First-principles data

hexagonal perovskite Ba3MgSb2O9
functional: HSE06
calculated band-gap energy: 4.91 eV

RuMo7Se16 (P1)
functional: HSE06
calculated band-gap energy: 0.72 eV

monoclinic Be2Si2AsP3 (C2, no. 5)
functional: r²SCAN
calculated band-gap energy: 1.30 eV

FeB-type HfB (Pnma)
functional: r²SCAN
calculated band-gap energy: 0.00 eV
experiment: HfB (phase not stated): band gap 0 eV (a metal, no gap)

CdAlSbSe (R3m)
functional: DD-RSH-CAM with spin-orbit coupling
calculated band-gap energy: 1.31 eV

cubic bismuth platinate (Fd-3m, no. 227)
functional: HSE06
calculated band-gap energy: 2.09 eV

stannite CZSiS (I-42m, no. 121)
functional: an optimally tuned hybrid with spin-orbit coupling
calculated band-gap energy: 2.78 eV
experiment: Cu2ZnSiS4 (α, orthorhombic): band gap 3.04 eV

hexagonal LuGaO3 (P6_3cm, no. 185)
functional: DD-RSH-CAM with spin-orbit coupling
calculated band-gap energy: 5.96 eV

monoclinic Bi3AsS6 (P2_1/m, no. 11)
functional: G0W0 with spin-orbit coupling
calculated band-gap energy: 1.05 eV

Mg2ZnTe3 (Cc)
functional: r²SCAN
calculated band-gap energy: 2.59 eV

rhombohedral barium cerium oxide
functional: HSE06+D3
calculated band-gap energy: 4.23 eV
experiment: BaCeO3 (Pnma): band gap 4.1 eV (optical absorption)

rhombohedral platinum sesquisulfide (R-3m, no. 166)
functional: HSE06
calculated band-gap energy: 0.00 eV